Computed values

DFT-r2SCAN run on trigonal Cr2Ru3Al (P-3m1, no. 164) finished: formation enthalpy = -0.19 eV/atom
r2SCAN+rVV10 run on BaTiS3 (Pnma) finished: atomic volume = 22.5 Å³ per atom [expt.: BaTiS3 (P63/mmc): volume = 22.92 Å³/atom (diffraction)]
DFT-r2SCAN run on (103)-oriented ThCr2Si2-type BaPd2As2 surface (I4/mmm, no. 139) finished: E_vac − E_F = 3.43 eV
r2SCAN+rVV10 run on triclinic CuGaGeP3 (P-1, no. 2) finished: formation enthalpy = -0.22 eV/atom
r2SCAN+U run on monoclinic WO2 (P21/c, no. 14) finished: density = 9.97 g/cm3 [expt.: density = 10.82 g/cm³ (monoclinic, X-ray density)]
r2SCAN+DMFT at 600 K with J = 0.44 eV and a fixed double counting, paramagnetic run on pyrite-type CoTe2, j: 0.44, double counting: fixed, bands: r2scan, kelvin: 600 finished: DMFT-calculated electronic gap of the paramagnet = 0.0 eV, largest screened local moment along one axis from paramagnetic DMFT = 0.34 μ_B, maximum root-mean-square z component of the instantaneous local moment in DMFT = 1.30 μ_B [expt.: CoTe2 (Pnnm): band gap = 0 eV (a metal, no gap)]
DFT-r2SCAN run on Hg5Ni3O8 (R-3m) finished: net spin moment = 0.00 μB/atom
r2SCAN+rVV10 run on orthorhombic Cu3Si (Pmmn, no. 59) finished: net spin moment = 0.00 μB/atom
vdW-DF3-opt2 run on BiB4N4 (P-3) finished: net spin moment = 0.00 μB/atom
r2SCAN+rVV10 run on herzenbergite (SnS) finished: calculated band gap E_g = 0.98 eV [expt.: band gap = 1.1 eV (orthorhombic, approximate)]
DFT-r2SCAN run on (11-23)-oriented rhombohedral Y2Mn3Si surface (R-3m, no. 166) finished: surface energy γ = 1.36 J m-2
DFT-r2SCAN run on loellingite FeAs2 finished: atomic volume = 15.2 Å³ per atom [expt.: volume = 15.19 Å³/atom (diffraction)]
DFT-HSE06 run on orthorhombic Sr2Pb (Pnma, no. 62) finished: calculated band gap E_g = 0.26 eV
DFT-r2SCAN run on trigonal Ti3Nb2Sb (P-3, no. 147) finished: net spin moment = 0.00 μB/atom
r2SCAN+rVV10 run on CsRb3MgCr3Cl12 (R-3) finished: net spin moment = 0.60 μB/atom
DFT-r2SCAN run on triclinic Cu2Ru2O5 (P1, no. 1) finished: formation enthalpy = -0.85 eV/atom